Simulation summary

Calculations on intermetallic Cu2Al3 (space group P-3m1, #164) with OFR2 yield a N(E) within ~0.4 eV of EF of 0.256 states/eV per atom.
Calculations on Te substituting for Se (site 3 of 3) in Nb2W2S5Se3 (space group P1) (1 in 6) with HSE06 yield a N(E) within ~0.4 eV of EF of 0.279 states/eV per atom.
Calculations on Ba2Cu4GeSb3 (space group C222, #21) with r2SCAN+SOC yield a N(E) within ~0.4 eV of EF of 0.338 states/eV per atom.
With PBEsol, we obtain for Cu substituting for Ag in Pd5Au2Ag (space group Pbam) (1 in 4) a N(E) within ~0.4 eV of EF of 1.122 states/eV per atom.
With v2-sregTM, we obtain for Zr_Nb in intermetallic NbRu2Ni (space group P4/mmm, #123) (1 of 8 replaced) a N(E) within ~0.4 eV of EF of 0.836 states/eV per atom.
With PBEsol, we obtain for Zr_Sc (12-fold site) in Y2Sc2O (yttrium scandium oxide) (space group P4/mmm, #123) (1 of 12 replaced) a N(E) within ~0.4 eV of EF of 1.081 states/eV per atom.
With r2SCAN, we obtain for Ti3AlC (space group Pm-3m) a N(E) within ~0.4 eV of EF of 0.647 states/eV per atom.
With r2SCAN+SOC, we obtain for Ti_Zr in As2NbSi2Zr (space group P4mm, #99) (1 of 4 replaced) a N(E) within ~0.4 eV of EF of 0.272 states/eV per atom.
With HISS, we obtain for Pt_Rh in intermetallic MgTiIrRh (space group F-43m, #216) (1 of 8 replaced) a N(E) within ~0.4 eV of EF of 0.234 states/eV per atom.
With PBEsol, we obtain for C_P in Ba2ScP2 (barium scandium phosphide) (space group C2/c, #15) (1 of 12 replaced) a N(E) within ~0.4 eV of EF of 0.549 states/eV per atom.
Calculations on intermetallic Y3NiCu2Al3 (space group P-62m, #189) with optPBE-vdW yield a N(E) within ~0.4 eV of EF of 0.746 states/eV per atom.
Calculations on V_Ta^0 (site 2 of 3) in C8Si5Ta3 (space group Pm, #6) (calculated in a cell of 32 atoms) with r2SCAN+SOC yield a N(E) within ~0.4 eV of EF of 0.186 states/eV per atom.
Calculations on Cu_Ga^0 in intermetallic Ta4CuGa (space group P4/mcc, #124) (calculated in a cell of 24 atoms) with r2SCAN yield a N(E) within ~0.4 eV of EF of 0.707 states/eV per atom.
With OFR2, we obtain for a neutral Ni vacancy (next to 12 Ni) in Ni7Sn (space group Fm-3m) (32-atom cell) a N(E) within ~0.4 eV of EF of 1.192 states/eV per atom, a spin polarization near the Fermi level of -49.79 %, a total magnetic moment per cell of 11.97 μ_B and a largest local spin magnetic moment μ_spin of 0.758 μ_B.
Calculations on intermetallic YRhGa (space group Pnma, #62) with HSE12s yield a N(E) within ~0.4 eV of EF of 0.492 states/eV per atom.
Calculations on Pb_Hf (3-fold site) in Sc2Hf3N4 (scandium hafnium nitride) (space group P-3m1, #164) (1 of 12 replaced) with r2SCAN yield a N(E) within ~0.4 eV of EF of 0.266 states/eV per atom.
Calculations on Se_Br in BrClTh (space group P2_1/m, #11) (1 of 8 replaced) with rVV10 yield a N(E) within ~0.4 eV of EF of 0.543 states/eV per atom.
With r2SCAN, we obtain for V_Ga^0 in intermetallic TiFe2Ga (space group Fm-3m, #225) (calculated in a cell of 32 atoms) (remark: doubtful) a N(E) within ~0.4 eV of EF of 0.671 states/eV per atom and a spin polarization near the Fermi level of -5.28 %.
With optB86b-vdW, we obtain for Ta3NbMoS10 (tantalum niobium molybdenum sulfide) (space group Cm, #8) (remark: doubtful: the average over energy may be far from the value at the Fermi level itself, and can even change the other way) a N(E) within ~0.4 eV of EF of 0.538 states/eV per atom.
With GFN1-xTB (tight binding), we obtain for P_Se (site 3 of 7) in Pt2SSe7Zr2 (space group P3m1, #156) (1 of 21 replaced) (remark: doubtful: it relaxed to a cell whose proportions differ from the given one's by over 8%) a N(E) within ~0.4 eV of EF of 0.558 states/eV per atom.
Calculations on a neutral Sn-on-Cu antisite in CoCuSn2 (space group P-6m2) (32-atom cell) with r2SCAN+rVV10 yield a N(E) within ~0.4 eV of EF of 0.655 states/eV per atom.
With SCAN, we obtain for Pt_Sn^0 in intermetallic Pt4GaSn (space group P4/mmm, #123) (calculated in a cell of 24 atoms) a N(E) within ~0.4 eV of EF of 0.482 states/eV per atom.
Calculations on V_Ba^0 (site 1 of 2) in intermetallic Ba2AgCu (space group R3m, #160) (calculated in a cell of 28 atoms) with SG4 yield a N(E) within ~0.4 eV of EF of 0.764 states/eV per atom.
With HSE12, we obtain for a neutral Ca interstitial in CaIn2Ga2 (space group I4/mmm) (25-atom cell) a N(E) within ~0.4 eV of EF of 0.303 states/eV per atom.
With HISS+SOC, we obtain for intermetallic La2Ir2Al3 (space group C2/m, #12) a N(E) within ~0.4 eV of EF of 0.421 states/eV per atom.
Calculations on a neutral Ni vacancy (5-fold site) in Ni4GeSi (space group P4mm) (24-atom cell) with r2SCAN yield a N(E) within ~0.4 eV of EF of 0.307 states/eV per atom.
With PBEsol, we obtain for intermetallic CaPdAg (space group Imma, #74) a N(E) within ~0.4 eV of EF of 0.349 states/eV per atom, a polycrystalline shear modulus in the Voigt-Reuss-Hill approximation of 37.26 GPa, a Hill-averaged Young's modulus of 97.97 GPa, a Poisson's ratio (Voigt–Reuss–Hill average) of 0.315, a polycrystalline longitudinal sound velocity of 4.376 km s⁻¹ and a transverse wave speed cT in a polycrystalline solid of 2.275 km s⁻¹.
Calculations on SrRuO3 (space group Imma) with SCAN yield a N(E) within ~0.4 eV of EF of 0.835 states/eV per atom and a largest local spin magnetic moment μ_spin of 0.000 μ_B. In the lab, SrRuO3 (Pnma) shows an ordered moment of 1.4 μB (for Ru, neutron powder diffraction).
With PBEsol, we obtain for Ag_Ni (site 1 of 4) in intermetallic FeNi7 (space group P-6m2, #187) (3.57% Ag doping) (remark: doubtful: differences from other cells or methods may come from unequal k-meshes, smearings or other settings) a N(E) within ~0.4 eV of EF of 1.463 states/eV per atom, a spin polarization near the Fermi level of -58.50 % and a total magnetic moment per cell of 25.64 μ_B.
Calculations on Sn6Te4S5 (space group P1) with OFR2 yield a N(E) within ~0.4 eV of EF of 0.407 states/eV per atom.
With HSE06, we obtain for Si substituting for C (next to 5 Hf and 1 Mo) in Hf3MoC4 (space group P-1) (1 in 16) a N(E) within ~0.4 eV of EF of 0.269 states/eV per atom.
Calculations on La8Sb3SnTe4 (space group R-3m, #166) with LDA yield a N(E) within ~0.4 eV of EF of 0.378 states/eV per atom.